Calculations on B2 CaPd with DFT (PBEsol) yield a mass per unit volume of 5.836 g/cc, a ⟨d$_{NN}$⟩ of 3.003 Å, a lattice parameter along the a axis of 3.467 Å and a mean distance d$_{avg}$ of the 8 nearest atoms from the Ca site of 3.003 Å. As measured, CaPd (Pm-3m) has a = 3.518 Å (cP2).

Calculations on RuWMo2 (Fm-3m) with DFT (r2SCAN) yield a formation energy of 0.20 eV atom⁻¹.

With SevenNet-0 (machine-learned potential), we obtain for CuNi$_2$Si (Fm-3m, No. 225) a formation energy of -0.35 eV atom⁻¹.

Calculations on TaWMo$_2$ (Fm-3m, No. 225) with DFT (PBEsol) (remark: without LO-TO splitting) yield a top zone-centre optical mode of 236 cm^-1.

With DFT (r2SCAN), we obtain for B2 SrCd a B$_0$ of 27 GPa.

With DFT (PBEsol), we obtain for ScBi (Fm-3m, No. 225) (on the lattice of ScSb) a density of states within about 0.2 eV of the Fermi energy of 0.194 states/eV per atom, a mean Fermi speed of 6.887 10⁵ m/s, a polycrystalline shear modulus in the Voigt-Reuss-Hill approximation of 38.53 GPa, a VRH Young's modulus of 100.5 GPa, an elastic tensor component C$_{11}$ of 202.0 GPa and an elastic tensor component C$_{12}$ of 27.37 GPa.

With DFT (PBEsol), we obtain for CdZnS2 (P-4m2) (at 0.5 GPa) a harmonic average of the effective mass of holes over crystal directions of 0.317 m_e.

Calculations on hcp Ag (P6$_3$/mmc, No. 194) with MS2 yield a mean atomic volume of 16.8 Å^3/atom. When it is measured, the volume is 17.81 Å³/atom (diffraction).

Calculations on fluorite-type PtGa2 (Fm-3m) (-2% biaxial strain in the (110) plane) with DFT (PBEsol) (remark: doubtful) yield a strain energy per atom of 6.560 meV/atom.

Calculations on Mg$_2$TiSnO$_6$ (R3, No. 146) with rigid-ion Morse (force field) yield a mean atomic volume of 11.0 Å^3/atom.

Calculations on antiperovskite Sc$_3$InN with PET-OMAD-S (machine-learned potential) yield a polycrystalline shear modulus in the Voigt-Reuss-Hill approximation of 80.62 GPa, a VRH Young's modulus of 193.7 GPa, an elastic tensor component C$_{11}$ of 215.2 GPa, an elastic tensor component C$_{12}$ of 54.42 GPa, an elastic tensor component C$_{44}$ of 80.75 GPa and a ν$_H$ of 0.201.

With PW91, we obtain for shandite-type Rh$_3$Sn$_2$S$_2$ a density of states within about 0.2 eV of the Fermi energy of 0.620 states/eV per atom.

Calculations on beta-Li$_3$Sb (at 4.5 GPa) with DFT (PBEsol) yield a ν$_H$ of 0.205, an aggregate compressional wave velocity V$_P$ of 5.079 km/s, a polycrystalline shear wave velocity of 3.094 km/s and a Debye characteristic temperature from elastic data of 409.7 K.

Calculations on BaSn (Cmcm, No. 63) with PET-OMAD-S (machine-learned potential) (remark: without LO-TO splitting) yield a top zone-centre optical mode of 143 cm^-1.

With DFT (LDA), we obtain for cubic Rb$_2$GeF$_6$ a mean atomic volume of 15.1 Å^3/atom. Measurements on Rb2GeF6 (P63mc) find a volume of 16.35 Å³/atom (diffraction).

With DFT (PBEsol), we obtain for Ga3Ni2 (P-3m1) a c-axis resistivity–mean free path product of 17.48 10⁻¹⁶ Ω m².